Simulation summary

SbTa₅ [Cmmm]
functional: PBEsol
density of states within about 0.2 eV of the Fermi level: 0.752 states/eV per atom
energy relative to the P2/m structure: 4.41 meV/atom

FePt2Ga [I4/mmm], +2% uniaxial strain along [001]
functional: WC
density of states within about 0.2 eV of the Fermi level: 0.686 states/eV per atom
mean Fermi velocity: 3.461 10⁵ m/s
spin polarisation near the Fermi level: -61.25 %
largest spin moment on one atom: 2.854 μB
energy relative to the unstrained cell: 2.709 meV/atom
uniaxial stress, positive in tension: 3.408 GPa

AgGa₃PdRhY₃ [P6̄]
functional: rev-vdW-DF2
density of states within about 0.2 eV of the Fermi level: 0.808 states/eV per atom

Ga₃Rh₄Zr [R3̄m], (0001) biaxial strain, ε_∥ = +2%, ε_⊥ = 0
functional: r2SCAN
density of states within about 0.2 eV of the Fermi level: 0.580 states/eV per atom
mean in-plane stress, positive in tension: 8.051 GPa

ReSe₄Zr [Cmmm]
functional: r2SCAN
density of states within about 0.2 eV of the Fermi level: 0.496 states/eV per atom
spin polarisation near the Fermi level: -6.30 %
largest spin moment on one atom: 1.510 μB

Pt₂Si₂U [P4/nmm]
functional: HSE06
density of states within about 0.2 eV of the Fermi level: 0.301 states/eV per atom
spin polarisation near the Fermi level: 0.92 %
largest spin moment on one atom: 2.030 μB
measured: ordered moment 1.93 μB (for U, the component along c, beside a modulation of 0.72 μB, at 2.3 K, by neutron diffraction, on a single crystal)

Ge₃Sc [P6₃/mmc]
functional: r2SCAN
remark: doubtful
density of states within about 0.2 eV of the Fermi level: 0.527 states/eV per atom

Ba₂CdO₆Os [Fm3̄m]
functional: AM05
density of states within about 0.2 eV of the Fermi level: 0.515 states/eV per atom
spin polarisation near the Fermi level: 91.31 %
largest spin moment on one atom: 1.263 μB

CsPo [F4̄3m]
functional: r2SCAN
density of states within about 0.2 eV of the Fermi level: 5.588 states/eV per atom
mean Fermi velocity: 0.441 10⁵ m/s
energy relative to the Pbam structure: 722.1 meV/atom

CuInNi₂ [I4̄m2], cell parameters taken from PtNi₂In
functional: PBEsol
density of states within about 0.2 eV of the Fermi level: 0.635 states/eV per atom
mean Fermi velocity: 4.590 10⁵ m/s
largest spin moment on one atom: 0.000 μB

Re₂S₂Se₄Ta [P3m1]
functional: rev-vdW-DF2
density of states within about 0.2 eV of the Fermi level: 0.851 states/eV per atom

Ir₅Ni [Amm2], at 8 GPa
functional: v2-sregTM
density of states within about 0.2 eV of the Fermi level: 1.316 states/eV per atom